DFT results

crystal	symmetry	method	Δn	refractive index	lab value
kyanite (Al2SiO5)	-	r²SCAN, of the electrons alone, at long wavelengths	0.014	1.710	size of the birefringence 0.016 (kyanite, single crystal, at 589 nm), refractive index 1.72 (kyanite, at 589 nm)
ordered MgTe0.75S0.25	P3m1	r²SCAN, of the electrons alone, at long wavelengths	0.023	2.180	-
LiAl4O5(OH)3	R3m	r²SCAN, of the electrons alone, at long wavelengths	0.057	1.694	-
B1 CaTe	-	HSE06, of the electrons alone, at long wavelengths	0.000	2.398	-
HfRaO3	Pm-3m	r²SCAN, of the electrons alone, at long wavelengths	0.000	2.098	-
Bi2O3	I-43m	r²SCAN, of the electrons alone, at long wavelengths	0.000	2.752	Bi2O3 (cubic): refractive index 2.42 (at 589 nm)
WAl6O12	R-3	r²SCAN, of the electrons alone, at long wavelengths	0.008	1.962	-
Li2BiInS4	P2/c	r²SCAN, of the electrons alone, at long wavelengths	0.382	3.025	-
TiNdSbO6	P312	r²SCANh, of the electrons alone, at long wavelengths	0.162	2.008	-
K3NaBe2F8	P-3m1	r²SCAN, of the electrons alone, at long wavelengths	0.007	1.375	-
BeCN2	I-42d	r²SCANh, of the electrons alone, at long wavelengths	0.478	1.856	-
Be2CuBS4	I-42m	r²SCAN, of the electrons alone, at long wavelengths	0.045	2.488	-
4H-SiC	-	r²SCAN, of the electrons alone, at long wavelengths	0.049	2.574	refractive index 2.6 (4H); SiC (4-layer polytype, P63mc): size of the birefringence 0.0543 (doped, at 584 nm, interference fringes in a prism)
Ba2InUS6	P21/c	PBEsol+U, on the structure from r²SCAN, of the electrons alone, at long wavelengths	0.182	2.698	-
zinc-blende GaN	-	r²SCAN, of the electrons alone, at long wavelengths	0.000	2.346	refractive index 2.3 (zinc blende, infrared)
Bi2SiTe4	R-3m	r²SCAN, of the electrons alone, at long wavelengths	1.207	5.782	-